{"compound": "ReCoSi2", "space_group": "P21", "system": "(001) surface, 9.3 Å film", "method": "DFT (LDA)", "calculated band gap [eV]": 0.00}
{"compound": "Cs2HfS3", "space_group": "P21/m", "system": "(010) surface, 7.7 Å film", "method": "HSE06@PBE", "calculated band gap [eV]": 3.62}
{"compound": "KCdSb", "space_group": "P4/nmm", "system": "(100) surface, 9.6-Å-thick slab", "method": "RPBE", "calculated band gap [eV]": 0.52}
{"compound": "ZrSSe", "space_group": "P3m1", "system": "sheet, 1L", "lab value": "bulk ZrSSe (alloy, P-3m1): band gap 1.32 eV (optical absorption)", "method": "HSE06@PBE", "calculated band gap [eV]": 1.67}
{"compound": "ZnCdNi4O8", "space_group": "F-43m", "method": "DFT (LDA)", "calculated band gap [eV]": 0.00}
{"compound": "GaBAl2N2P2", "space_group": "Pm", "method": "GW (G₀W₀@PBE)", "calculated band gap [eV]": 1.71}
{"compound": "IrRh5", "space_group": "C2/m", "system": "(100) surface, 6.6 Å film", "method": "DFT-PBE", "calculated band gap [eV]": 0.00}
{"compound": "alpha-cristobalite germanium dioxide", "space_group": "P41212", "system": "(100) surface, 10.0-Å-thick slab", "lab value": "bulk GeO2 (rutile, P42/mnm): band gap 4.68 eV (10 K, optical absorption)", "method": "PBE0@PBE", "calculated band gap [eV]": 5.88}
{"compound": "Cs3RbBr2I2", "space_group": "I4mm", "method": "revPBE", "calculated band gap [eV]": 3.58}
{"compound": "CdI2-type GeI2", "space_group": "P-3m1", "lab value": "band gap 2.59 eV (optical measurement)", "method": "DFT (LDA)", "calculated band gap [eV]": 1.87}
{"compound": "CaPd2Ge2", "space_group": "I4/mmm", "system": "(100) surface, 4.4-Å-thick slab", "lab value": "bulk CaPd2Ge2 (I4/mmm): band gap 0 eV (a metal, no gap)", "method": "DFT-PBE", "calculated band gap [eV]": 0.00}
{"compound": "zinc-blende GaN", "space_group": "F-43m", "system": "(110) surface, 9.7 Å film", "lab value": "bulk GaN (zincblende, F-43m): band gap 3.3 eV (0 K)", "method": "DFT-PBEsol", "calculated band gap [eV]": 1.49}
{"compound": "Fe3Ni2", "system": "(0001) film, about 8 Å thick ({111} on the underlying cubic axes), with Ru for the outermost Fe", "method": "DFT-PBEsol", "calculated band gap [eV]": 0.00}
{"compound": "CdHgSTe", "space_group": "P3m1", "method": "hybrid DFT (HSE06)", "calculated band gap [eV]": 0.39}
{"compound": "InGaNAs", "space_group": "R3m", "system": "(11-20) surface, 5.4-Å-thick slab", "method": "DFT (r2SCAN)", "calculated band gap [eV]": 0.37}
{"compound": "4H-carbon", "system": "(0001) surface, 8.3 Å film with H-terminated surfaces", "lab value": "C (diamond, Fd-3m): band gap 5.45 eV (undoped)", "method": "non-SCC DFTB+LJ (tight binding)", "calculated band gap [eV]": 8.27}
{"compound": "InS", "space_group": "R3m", "system": "sheet, 2 layers", "lab value": "bulk InS (β, orthorhombic, Pnnm): band gap 2.07 eV (indirect)", "method": "PBE+D3(BJ)", "calculated band gap [eV]": 1.37}
{"compound": "W2Mo2STe7", "space_group": "Pm", "system": "sheet, thickness of 2 layers", "method": "optB88-vdW", "calculated band gap [eV]": 0.00}
{"compound": "PtNiAl2", "space_group": "Pmn21", "method": "DFT-PBE", "calculated band gap [eV]": 0.00}
{"compound": "monoclinic hafnium oxide", "system": "(010) surface, 7.8-Å-thick slab", "lab value": "bulk HfO2 (monoclinic, P21/c): band gap 5.7 eV", "method": "HSE06@PBE", "calculated band gap [eV]": 3.36}
{"compound": "Al2AsPO8", "space_group": "I-4", "method": "HSE06@PBE", "calculated band gap [eV]": 6.64}
{"compound": "hexagonal close-packed aluminum", "system": "(10-10) surface, 4.9-Å-thick slab", "lab value": "bulk Al (phase not stated): band gap 0 eV (a metal, no gap)", "method": "revPBE+D3(BJ)", "calculated band gap [eV]": 0.00}
{"compound": "Ca2Cl3Br", "space_group": "P-6m2", "method": "PBE+D3(BJ)", "calculated band gap [eV]": 4.08}
{"compound": "vacancy-ordered double perovskite cesium hexachloroplumbate(IV)", "system": "(111) surface, 12.5-Å-thick slab", "method": "DFT-PBEsol", "calculated band gap [eV]": 1.52}
{"compound": "rhombohedral germanium selenide", "lab value": "GeSe (orthorhombic): band gap 1.2 eV (approximate value)", "method": "hybrid DFT (HSE06)", "remark": "doubtful", "calculated band gap [eV]": 0.43}
{"compound": "YTeF", "space_group": "P4/nmm", "method": "LAK", "calculated band gap [eV]": 0.98}
{"compound": "Cs2Al2As2O7", "space_group": "Imm2", "method": "DFT (LDA)", "calculated band gap [eV]": 3.72}
{"compound": "hawleyite (cadmium sulfide)", "system": "(110) surface, 8.3-Å-thick slab", "lab value": "bulk CdS (cubic, F-43m): band gap 2.41 eV", "method": "DFT (LDA)", "calculated band gap [eV]": 1.52}
{"compound": "WMoTe4", "space_group": "Pmma", "system": "sheet, thickness of 2 layers", "method": "HSE06@PBE", "calculated band gap [eV]": 1.40}
{"compound": "4H-tin diselenide", "system": "sheet, thickness of 3 layers", "lab value": "bulk SnSe2 (phase not stated): band gap 1.0 eV (indirect, bulk)", "method": "hybrid DFT (HSE06)", "calculated band gap [eV]": 1.11}
{"compound": "Ga2AlInAs2Sb2", "space_group": "Pm", "method": "DFT (r2SCAN)", "calculated band gap [eV]": 0.56}
{"compound": "TiTaC2", "space_group": "P4/mmm", "method": "optB88-vdW", "calculated band gap [eV]": 0.00}